{"compound": "La2LiSbO6", "space_group": "P21/c", "system": "neutral vacant lithium site (Va_{Li}), 40-atom host supercell", "method": "hybrid DFT (HSE06)", "calculated widest gap near the Fermi level [eV]": 5.655, "calculated gap between filled and empty levels [eV]": 0.112, "net spin moment of the cell [μB]": 1, "largest spin moment on one atom [μB]": 0.207}
{"compound": "yttrium scandium aluminum oxide YSc2AlO6", "space_group": "R3", "system": "neutral copper at an interstitial site (Cu_{i}), 40-atom host supercell", "method": "HISS", "calculated widest gap near the Fermi level [eV]": 3.308, "calculated gap between filled and empty levels [eV]": 1.775, "net spin moment of the cell [μB]": 1, "largest spin moment on one atom [μB]": 0.274}
{"compound": "perovskite VKF3", "space_group": "Pm-3m", "system": "strontium-for-potassium substitution (Sr_{K}), 1 out of 8", "method": "DD-RSH-CAM", "remark": "not the ground state; doubtful: the moment doesn't fit the electron count, so bands are partly filled on this k-mesh", "calculated widest gap near the Fermi level [eV]": 5.032, "calculated gap between filled and empty levels [eV]": 0.000, "net spin moment of the cell [μB]": 24.75, "largest spin moment on one atom [μB]": 2.502}
{"compound": "Hf3S2Se3Te", "space_group": "Cm", "system": "neutral tellurium antisite on the sulfur site (Te_{S}) (site 2 of 2), 27-atom host supercell", "method": "M06-SX", "calculated widest gap near the Fermi level [eV]": 0.876, "calculated gap between filled and empty levels [eV]": 0.876}
{"compound": "indium gallium aluminum nitride In3Ga2AlN6", "space_group": "P2", "system": "phosphorus-for-nitrogen substitution (P_{N}) (next to 2 Ga and 2 In), 1 out of 12", "method": "M06-2X", "calculated widest gap near the Fermi level [eV]": 4.325, "calculated gap between filled and empty levels [eV]": 4.325}
{"compound": "InNbO4", "space_group": "P2/c", "system": "Cd substituting for Nb, 1 in 4", "method": "hybrid DFT (HSE06)", "calculated widest gap near the Fermi level [eV]": 2.658, "calculated gap between filled and empty levels [eV]": 0.702, "net spin moment of the cell [μB]": 3, "largest spin moment on one atom [μB]": 0.741}
{"compound": "YCaSe2F", "space_group": "P4/nmm", "system": "neutral vacant selenium site (Va_{Se}) (next to 1 Y), 30-atom host supercell", "method": "hybrid DFT (HSE06)", "calculated widest gap near the Fermi level [eV]": 0.520, "calculated gap between filled and empty levels [eV]": 0.000}
{"compound": "hafnium iodide HfI4", "space_group": "P2/c", "method": "PBE0", "calculated widest gap near the Fermi level [eV]": 3.849, "calculated gap between filled and empty levels [eV]": 3.849}
{"compound": "francium sodium thallium fluoride Fr2NaTlF6", "space_group": "Fm-3m", "method": "hybrid DFT (HSE06)", "calculated widest gap near the Fermi level [eV]": 5.519, "calculated gap between filled and empty levels [eV]": 5.519}
{"compound": "silver gallium oxide AgGaO2", "space_group": "Pna21", "method": "hybrid DFT (HSE06)", "calculated widest gap near the Fermi level [eV]": 1.863, "calculated gap between filled and empty levels [eV]": 1.863, "experimental value": "band gap 2.18 eV (β, cristobalite structure)"}
{"compound": "strontium cadmium oxide Sr2CdO3", "space_group": "Immm", "system": "neutral fluorine at an interstitial site (F_{i}), 30-atom host supercell", "method": "r²SCANh", "calculated widest gap near the Fermi level [eV]": 1.927, "calculated gap between filled and empty levels [eV]": 1.400, "net spin moment of the cell [μB]": 1, "largest spin moment on one atom [μB]": 0.651}
{"compound": "LiAlSe2", "space_group": "I-42d", "system": "neutral Se vacancy, 32-atom cell", "method": "DFT (PBEsol)", "calculated widest gap near the Fermi level [eV]": 2.569, "calculated gap between filled and empty levels [eV]": 2.569, "experimental value": "undoped LiAlSe2 (Pna21): band gap 3.6 eV (powder, optical band gap)"}
{"compound": "Cd4Hg2S5Te", "space_group": "C222", "system": "neutral S-on-Hg antisite, 24-atom cell", "method": "HISS", "calculated widest gap near the Fermi level [eV]": 1.940, "calculated gap between filled and empty levels [eV]": 1.940}
{"compound": "rubidium potassium copper phosphide Rb3KCu2P2", "space_group": "Pm", "system": "barium-for-potassium substitution (Ba_{K}), 1 out of 6", "method": "WC", "calculated widest gap near the Fermi level [eV]": 0.942, "calculated gap between filled and empty levels [eV]": 0.000}
{"compound": "Hg2Cd3S2Se3", "space_group": "R3m", "system": "zinc-for-cadmium substitution (Zn_{Cd}) (site 1 of 3), 16.7% Zn-doped", "method": "hybrid DFT (HSE06)", "calculated widest gap near the Fermi level [eV]": 0.787, "calculated gap between filled and empty levels [eV]": 0.787}
{"compound": "sodium neptunium oxide Na5NpO6", "space_group": "C2/m", "system": "neutral vacant sodium site (Va_{Na}) (site 2 of 3), 36-atom host supercell", "method": "PBEsol+U+D3(BJ)-ATM", "calculated widest gap near the Fermi level [eV]": 2.580, "calculated gap between filled and empty levels [eV]": 0.000}
{"compound": "GaAgSTe", "space_group": "I212121", "system": "bismuth-for-tellurium substitution (Bi_{Te}), 1 out of 8", "method": "hybrid DFT (HSE06)", "calculated widest gap near the Fermi level [eV]": 0.607, "calculated gap between filled and empty levels [eV]": 0.000}
{"compound": "lead cadmium tin telluride Pb3CdSnTe5", "space_group": "Cm", "system": "bismuth-for-lead substitution (Bi_{Pb}) (site 2 of 3), 1 out of 9", "method": "hybrid DFT (HSE06)", "calculated widest gap near the Fermi level [eV]": 0.598, "calculated gap between filled and empty levels [eV]": 0.000}
{"compound": "akimotoite (MgSiO3)", "space_group": "R-3", "system": "bromine-for-oxygen substitution (Br_{O}), 2.38% Br-doped", "method": "DD-PBE0", "calculated widest gap near the Fermi level [eV]": 4.422, "calculated gap between filled and empty levels [eV]": 3.729, "net spin moment of the cell [μB]": 1, "largest spin moment on one atom [μB]": 0.305, "experimental value": "undoped MgSiO3 (enstatite, Pbca): band gap 8.8 eV (300 K, normal-incidence specular reflectance)"}
{"compound": "B20 RuSi", "system": "fluorine-for-silicon substitution (F_{Si}), 1 out of 16", "method": "hybrid DFT (HSE06)", "calculated widest gap near the Fermi level [eV]": 0.440, "calculated gap between filled and empty levels [eV]": 0.000, "experimental value": "undoped RuSi (P213): band gap 0.31 eV (activated resistivity)"}
{"compound": "MoSTe", "system": "rhenium-for-molybdenum substitution (Re_{Mo}) (8-fold site) in a sheet, 1 out of 12", "method": "DFT (PBEsol)", "calculated widest gap near the Fermi level [eV]": 0.950, "calculated gap between filled and empty levels [eV]": 0.000}
{"compound": "SnSSe", "space_group": "R3m", "system": "neutral vacant selenium site (Va_{Se}) (site 1 of 2), 24-atom host supercell", "method": "DFT (PBEsol)", "calculated widest gap near the Fermi level [eV]": 0.205, "calculated gap between filled and empty levels [eV]": 0.205, "experimental value": "SnSSe (alloy, P-3m1): band gap 1.59 eV (nanostructure, diffuse reflectance)"}
{"compound": "orthorhombic TiCaO3", "space_group": "Pnma", "system": "tantalum-for-titanium substitution (Ta_{Ti}), 1 out of 8", "method": "hybrid DFT (HSE06)", "remark": "doubtful: the moment doesn't fit the electron count, so bands are partly filled on this k-mesh", "calculated widest gap near the Fermi level [eV]": 3.880, "calculated gap between filled and empty levels [eV]": 0.000, "net spin moment of the cell [μB]": 0.500, "largest spin moment on one atom [μB]": 0.069, "experimental value": "undoped TiCaO3 (orthorhombic perovskite, Pnma): band gap 3.5 eV"}
{"compound": "orthorhombic ZnCu2GeS4", "system": "gallium-for-zinc substitution (Ga_{Zn}), 12.5% Ga-doped", "method": "hybrid DFT (HSE06)", "calculated widest gap near the Fermi level [eV]": 1.485, "calculated gap between filled and empty levels [eV]": 0.000, "experimental value": "undoped ZnCu2GeS4 (wurtz-stannite, Pmn21): band gap 2.25 eV (direct)"}